Calculated properties

* LaPdBi₂ [P4/nmm]: r2SCAN+rVV10 net spin moment 0.00 μB per atom
* Ba₂LaPaO₆ (311) surface [Fm-3m]: r²SCAN (remark: perhaps lowered by a distortion) surface energy per unit area 0.86 J m⁻²
* Rb₃Zr₂Cl₉ [P6₃/mmc]: HSEsol calculated minimum direct energy gap 1.70 eV, calculated band gap with SOC 1.52 eV, ρ_calc 3.13 g cm⁻³, ΔE vs. competing phases 17 meV per atom
* PtAu₂O₅ [Imma]: r²SCAN ρ_calc 9.48 g cm⁻³, ΔE vs. competing phases 105 meV per atom, E_coh 3.56 eV atom⁻¹, density of states at the Fermi level 0.33 per eV per atom
* Na2Se2O7 [C2/c], (310) surface: r²SCAN (remark: perhaps lowered by a distortion) surface energy per unit area 0.19 J m⁻²
* Pu₅AgHg₂ [Pn-3m]: r²SCAN ρ_calc 14.43 g cm⁻³, ΔE vs. competing phases 112 meV per atom, E_coh 2.61 eV atom⁻¹, density of states at the Fermi level 1.53 per eV per atom
* WFeBi₂ [P-3m1]: r2SCAN+rVV10 net spin moment 0.00 μB per atom
* CrNCl [Pmmn]: r2SCAN+rVV10 ρ_calc 3.60 g cm⁻³, ΔE vs. competing phases 248 meV per atom, E_coh 4.16 eV atom⁻¹, density of states at the Fermi level 0.32 per eV per atom
* CaLaFeO₄ [P4/nmm]: r2SCAN+U ρ_calc 5.41 g cm⁻³, ΔE vs. competing phases 60 meV per atom
* Fe₃O₃(OH)₃·H₂O [P1]: r2SCAN+U+rVV10 ρ_calc 3.96 g cm⁻³, ΔE vs. competing phases 21 meV per atom
* Ti2Nb3Se6 [P63/mcm]: vdW-DF3-opt2 ρ_calc 6.91 g cm⁻³, ΔE vs. competing phases 62 meV per atom, density of states at the Fermi level 0.45 per eV per atom
* Pt₃P₂ [C2/m]: the learned potential PET-MAD, at its own relaxed structure and not DFT's V_0 (MLIP-relaxed structure) 16.55 A^3/atom, formation energy ΔE_f with structures relaxed and evaluated by a machine-learned interatomic potential -0.441 eV atom⁻¹, ΔE_MLIP vs. competing phases (all phases MLIP-relaxed) 100 meV per atom
* ZnPtCrO₃ [P-1]: r2SCAN+U ρ_calc 9.03 g cm⁻³, ΔE vs. competing phases 121 meV per atom, density of states at the Fermi level 0.08 per eV per atom
* Fr2SrCdAt6 [I4/m]: r2SCAN+rVV10 E_f -1.25 eV atom⁻¹
* BiGeSe₄ [P6₃/mmc]: r2SCAN+rVV10 net spin moment 0.00 μB per atom
* NaHgSb [F-43m]: HSE06 with spin-orbit coupling Weyl node separation (nodes closest to E_F, HSE06) 0.00 Å⁻¹, log₁₀ of the HSE06 free-electron density n (cm⁻³) at 300 K 19.7
* ordered Hg₀.₅Cd₀.₅O [Pnnm]: r2SCAN+rVV10 ρ_calc 9.75 g cm⁻³, ΔE vs. competing phases 67 meV per atom, E_coh 2.77 eV atom⁻¹
* La₂MgNiO₅ [Pnma]: r2SCAN+U net spin moment 0.00 μB per atom
* Ba2Fe3CdAs4 [P4/nmm]: PBEsol net spin moment 0.00 μB per atom
* Tl2SnS2 [P-3m1]: PBEsol average volume per atom 26.8 A^3/atom
* pyrochlore calcium pyroantimonate: HSE06 bulk modulus calculated with the HSE06 hybrid functional 166 GPa, G_HSE06 106 GPa, HSE06 Young's modulus 262 GPa; vs experiment: Ca2Sb2O7 (Imma): bulk modulus = 154.6 GPa (295 K, high-pressure X-ray diffraction to 9.23 GPa)
* LaCuTe2 [P21/c], no spin: r²SCAN E_f -1.19 eV atom⁻¹
* YRh(BO3)2 [P2/c]: r²SCAN ρ_calc 4.94 g cm⁻³, ΔE vs. competing phases 75 meV per atom, E_coh 6.39 eV atom⁻¹
* Sr₄Sb₂Te [I-42d]: G0W0 with spin-orbit coupling calculated E_gap 2.21 eV